compound & space group & system & functional & remark & result & lab value \\
\hline
CO₂ on Ru(101̄5) with 8.9 preadsorbed O atoms per nm² & - & supercell area of 1.35 nm² & rev-vdW-DF2 & the search may have missed a lower arrangement of the layer & net Bader charge on the adsorbate 0.01 e; work function change on adsorption -0.21 eV; highest harmonic wavenumber of the adsorbate 2326 cm-1 & - \\
isolated neutral C–Nb diatomic system & - & lowest electronic state found, unrestricted calculation & scalar-relativistic r²SCAN & - & net number of unpaired spins (0.4 Å apart) 3; net number of unpaired spins (0.45 Å apart) 3; net number of unpaired spins (0.5 Å apart) 3; net number of unpaired spins (0.6 Å apart) 3; net number of unpaired spins (0.7 Å apart) 3; net number of unpaired spins (0.8 Å apart) 3 & - \\
2H-molybdenum(IV) telluride & - & titanium incorporated on the molybdenum sublattice & DD-RSH-CAM & - & distance from the Ti atom to its nearest neighbour, Te (charge 0) 2.71 Å; displacement of the Ti atom from the lattice site (charge 0) 0.04 Å; distance from the Ti atom to its nearest neighbour, Te (charge -1) 2.72 Å; displacement of the Ti atom from the lattice site (charge -1) 0.04 Å & - \\
initially bare TiN(100), then modified (N replaced by 3 Cl: 1.4 per nm²) & - & recoil ejection of Cl from the surface, Cl sitting 0.95 Å below the top atom, 4-fold coordinated to substrate Ti, kicked straight out along the normal, lateral cell area 0.71 nm², 0 K & PBEsol on r²SCAN geometries & not checked against measurements & frozen-atom removal energy (to take neutral Cl far away with every atom frozen) 4.78 eV & - \\
the reaction WO2Cl* → WOCl* + O* on W(110) & - & - & optB88-vdW//rev-vdW-DF2 & the same calculation in rev-vdW-DF2 missed its lab check & activation barrier from the adsorbed reactant 0.14 eV & - \\
reaction ScCp2Cl* + Al* → ScCp2* + AlCl* on Al/Sc-terminated Al3Sc(111) & - & - & rev-vdW-DF2 & this method missed its lab check & activation barrier from the separately adsorbed reactants 0.42 eV & - \\
gas-phase reaction BiH2(OtBu) → BiH + tBuOH & - & - & PBE0-D3(BJ) & not checked against measurements; the products need a change of spin & activation enthalpy at 298 K (one step) 140.9 kJ/mol; activation entropy at 298 K and 1 bar (one step) -1 J/(mol K) & - \\
orthorhombic iridium monosilicide (IrSi) & Pnma, #62 & (102)-oriented surface, outer planes as cut: Ir/Si/Ir/Si at depths of 0.0/0.6/0.9/1.0 Å, axes: 5.6 × 3.3 × 6.3 Å & RPBE//rev-vdW-DF2 & not checked against measurements & work function 4.9 eV & IrSi (Pnma): work function 5.08 eV (photoemission in UHV) \\
HfO₂:(Gd,Nb) in the polar Pca2₁ phase, on 6.25% and 6.25% of cation sites respectively & - & zero external stress, single Hf₂₈Gd₂Nb₂O₆₄ SQS cell, concerted ferroelectric switching via tetragonal geometry & r2SCAN & not checked against measurements; probably an upper bound & switching barrier 60.3 meV per formula unit & - \\
hexagonal carborundum (SiC) & P6₃mc, #186 & titanium on the silicon sublattice at the Si core of a basal 90° Shockley partial, 4H polytype, Burgers vector 1/3⟨1-100⟩, line along ⟨11-20⟩, glide plane (0001), core structure: glide set, with the double-period reconstruction, one defect per 12.3 Å of line & r2SCAN & - & distance from Ti to its nearest atom (in the bulk, charge 0) 2 Å; Löwdin charge of Ti (in the bulk, charge 0) 1.18 e; relaxation volume (in the bulk, charge 0) 5.3 Å³ & - \\
N(CH₃)₂* + H₂O* → HN(CH₃)₂* + OH* on Mo(321) & - & - & r²SCAN+rVV10//rev-vdW-DF2 & not checked against measurements & reaction energy (each species adsorbed separately) -0.57 eV & - \\
gas-phase ion-pair formation e⁻ + SeMe(vinyl) → SeMe⁻ + C2H3⁺ + e⁻ & - & - & ωB97M-V//ωB97X-D3(BJ) & not checked against measurements & thermochemical threshold energy at 0 K 9.88 eV & - \\
short-circuited Ti(0001)/Pca2_1-Hf₀.₅Zr₀.₅O₂(111)/Ti(0001) heterostructure & - & 6 cation planes thick, ordered alloy, hcp Ti strained to fit the film, abrupt single-domain model, polarization counted from cubic fluorite, at the interface that the polarization points toward & r²SCAN+rVV10 & not checked against measurements; the electrode is strained by up to 7.9%; an electrode reconstructed & areal density of contacts from the film's Hf to the electrode's Ti 17.7 per nm²; shortest length of contacts from the film's Hf to the electrode's Ti 2.85 Å; mean length of contacts from the film's Hf to the electrode's Ti 3.32 Å & - \\
oxygen vacancy in amorphous In–Ga–Zn–O (In:Ga:Zn = 3:2:1) & - & 174-atom model no. 8, EF = E_CBM, chemical potential from ½O₂ & r2SCAN & a learned potential made the glass; not checked against measurements & lowest formation energy plus long-range migration barrier (charge +2) 3.31 eV & - \\
lanthanum and tantalum co-doped Hf₀.₅Zr₀.₅O₂, antipolar orthorhombic phase (Pbca), at 12.5% and 12.5% of cation sites, respectively & - & fully relaxed, single Hf₁₂Zr₁₂La₄Ta₄O₆₄ SQS & r²SCAN+rVV10 & - & volume per cation site 34.39 Å³ & - \\
otherwise H-passivated Si(001)-2×1 surface with rebonded SB steps & - & reaction GeH2(g) → GeH2* (addition to dangling bonds; the Ge atom bridges the two sites) at the two atoms of the upper terrace's last dimer (bare Si and bare Si), 4.73 nm² supercell & r²SCAN+rVV10 & - & zero-point correction to the reaction energy (from the separated reactants to the product) 0.14 eV & - \\
neutral Cl loss channel in DEA to gaseous SnCl₂(AsH₃) leaving SnCl(AsH₃)⁻ as a loosely bound complex & - & - & CCSD(T)//ωB97X-D3(BJ) & not checked against measurements & thermochemical threshold energy at 0 K 2.66 eV & - \\
amorphous In-Ga-Zn oxide (In:Ga:Zn = 2:3:1) & - & O atom (bonded to 3 In and 1 Ga; 3.01 Å from the defect) at an O vacancy holding two H (charge +2; as one H on metal and a hydroxyl; the missing O was bonded to 1 In and 2 Ga; nearest metals Ga at 2.0 Å, In at 2.0 Å, Ga at 2.5 Å, Zn at 3.5 Å and Ga at 3.5 Å) & r2SCAN & not checked against measurements; a learned potential made the glass; without the cell's charged background, about 0.2 eV higher per unit of positive charge; with the core hole its sign may differ & initial-state O 1s binding-energy shift (relative to its element's mean in the defect-free film) 0.32 eV; initial-state O 1s binding-energy shift (relative to the same atom without the defect) -0.01 eV & - \\
hexagonal tungsten monocarbide (WC) & P6̄m2, #187 & freestanding (0001) thin film (t = 0.43 nm), 3 atomic layers thick, W-terminated top and bottom, current in the [11̄00] direction at 300 K & PBEsol + non-self-consistent spin-orbit coupling on rescaled r²SCAN geometries & not checked against measurements & ballistic conductance per width (Fermi level shifted by -0.2 eV) 3.29 G₀/nm; ballistic conductance per width (Fermi level shifted by -0.1 eV) 3.16 G₀/nm; ballistic conductance per width (Fermi level shifted by +0.1 eV) 4.39 G₀/nm; ballistic conductance per width (Fermi level shifted by +0.2 eV) 5.56 G₀/nm & - \\
H2O adsorbed on bare amorphous HfO2 & - & coverage 0.84 per nm², intact & r²SCAN+rVV10 & one small patch, and a learned potential made the glass; at best metastable, as a reacted form is lower in r2SCAN+rVV10 & deformation energy of the surface 0.34 eV; deformation energy of the adsorbate 0.13 eV; interaction energy of the deformed adsorbate and surface -2.26 eV; nonlocal dispersion term of the adsorption energy -0.14 eV; zero-point energy change on adsorption 0.10 eV; highest harmonic wavenumber of the adsorbate 3519 cm-1 & - \\
gaseous FeI2(CO)4 & - & name: tetracarbonyldiiodoiron & B2GP-PLYP-D3(BJ)//ωB97X-D3(BJ) & not checked against measurements; spin-contaminated & vertical ionization energy 8.75 eV & - \\
tetragonal CaAu₂Si₂ & I4/mmm, #139 & crystal structure from r2SCAN & PBEsol + Boltzmann transport with a constant mean free path & the same calculation in r2SCAN missed its lab check & apparent carrier density from the size of the mean Hall coefficient at 295 K 23.7 ×10²² cm⁻³; Hall mobility at 295 K per nm of mean free path 0.177 cm²/(V s) & - \\
gallium mononitride (GaN) & - & aluminum incorporated on the gallium sublattice neighboring the nitrogen self-interstitial, charge 0, spin 1/2, about C1 symmetry, nucleus: Ga with 4 N at 1.86 to 1.93 Å, 1.86 Å from the atom with the most spin & r²SCAN on HSE06 geometries & the isotropic part lacks core polarization; in a test radical the isotropic part was over 25% off the all-electron value & isotropic ⁶⁹Ga hyperfine coupling a -84.2 MHz; axial ⁶⁹Ga hyperfine coupling b (A∥ = a + 2b) 2.61 MHz & - \\
reaction of NiCl₂ with HCOOH to form Ni(HCOO)Cl and HCl in the gas phase & - & - & PW6B95-D3(BJ)//ωB97X-D3(BJ) & the same calculation in ωB97M-V missed its lab check on transition metals' reaction enthalpies & reaction enthalpy at 298 K 4.7 kJ/mol & - \\
low-density a-InGaZnO₄ model with ρ = 5.24 g·cm⁻³ & - & Zn atom (bonded to 4 O at 1.91 to 2.01 Å), melt-quench model no. 7, without defects & r2SCAN & such values missed their lab check; a learned potential made the glass & quadrupole coupling C_Q of ⁶⁷Zn 28.5 MHz; field-gradient asymmetry η 0.19 & - \\
OH-terminated α-cristobalite SiO₂(101), 4.9 single SiOH/nm² & - & reaction O-SiMe2(NMe2)* + H2O + H2O → O-SiMe2(OH)* + HNMe2 + H2O (co-reactant's ligand exchange; following O-H* + SiMe2(NMe2)2 → O-SiMe2(NMe2)* + HNMe2; the grafted Si is bonded to one O of the surface), 1.63 nm² supercell & rev-vdW-DF2//r²SCAN+rVV10 & r2SCAN+rVV10 missed its lab check on barriers & activation barrier (from the adsorbed state) 0.71 eV; transition-state energy (relative to the separated reactants) 0.01 eV; reverse barrier (from the adsorbed products) 1.10 eV; overall barrier (largest rise from any state to a later one, desorption included) 0.90 eV & - \\
an O vacancy in amorphous In-Ga-Zn oxide (In:Ga:Zn = 3:1:2) & - & 168-atom sample no. 6 & DD-PBE0 + transition-state theory with r²SCAN prefactors & a learned potential made the glass; not checked against measurements; corrected for the glass's own relaxation; a lower path may be missing & activation energy of the defect's diffusivity (charge +2, 100 to 400 °C) 1.44 eV; log10 of the diffusivity's Arrhenius prefactor in cm²/s (charge +2, 100 to 400 °C) -1.1 & - \\
isolated neutral Sc–Co diatomic system & - & for the lowest state found, signed by the polarity of the cobalt end & scalar-relativistic r²SCAN & - & dipole moment (1.1 Å apart) -3.53 D; dipole moment (1.2 Å apart) -3.37 D; dipole moment (1.3 Å apart) -3.17 D; dipole moment (1.4 Å apart) -2.97 D; dipole moment (1.5 Å apart) -2.87 D; dipole moment (1.6 Å apart) -2.83 D & - \\
reaction iPr-amd* → CH3CH(CH3)NC(CH3)NC(CH3)CH3* + H* on Al/Ni-terminated NiAl(110) & - & iPr-amd: N,N'-diisopropylacetamidinate & harmonic transition-state theory on r²SCAN+rVV10//rev-vdW-DF2 & the same calculation in rev-vdW-DF2 missed its lab check on barriers & log10 of the forward rate constant in s⁻¹ (200 °C) 1.5; log10 of the forward rate constant in s⁻¹ (300 °C) 3.3; log10 of the forward rate constant in s⁻¹ (400 °C) 4.6; log10 of the backward rate constant in s⁻¹ (300 °C, per site at unit coverages) 5.6 & - \\
free-standing α-Ga₂O₃(011̄2) slab (corundum, R3̄c) with 8 cation layers & - & Miller indices referred to a 5.0 × 5.0 × 13.4 Å cell, 1 H₂O adsorbed per 27 Å² surface cell on each side & LDA on r²SCAN+rVV10 geometries & not checked against measurements & energy relative to the bulk β (C2/m) phase and free H2O at 0 K 113.4 meV per cation; energy of the crystal that it was cut from relative to the bulk β (C2/m) phase -6.1 meV per cation & - \\
P-doped silica glass (PSG, atomic P/Si = 1/8, Si₃₂P₄O₇₄ supercell) & - & reaction Si-O + H2O → Si-OH + H-O of one molecule with one Si-O bond, at one 1.65 Å bond picked for a low product, with the attacked Si bonded to 4 O, and the leaving O to 1 P and 1 Si at an angle of 130° to the bond, at the transition state & r²SCAN+rVV10 & the glass is a bond-switching model & distance from the attacked Si to the leaving O 2.37 Å; distance from the attacked Si to the molecule's O 1.70 Å; distance from the molecule's O to the transferred H 0.99 Å; distance from the leaving O to the transferred H 1.69 Å & - \\
aqueous equilibrium [Sb(OH)4]⁻ + C6H6O2 ⇌ [Sb(C6H4O2)(OH)2]⁻ + 2 H2O & - & ligand, in any protonation state: catecholate & ωB97M-V/SMD//B3LYP-D4 with 12 explicit outer waters & not checked against measurements, and ωB97M-V/SMD's mean absolute error on binding constants is 1.8 log units & log10 of the equilibrium constant at 25 °C 8.8; standard Gibbs energy of reaction at 25 °C -50.0 kJ/mol & - \\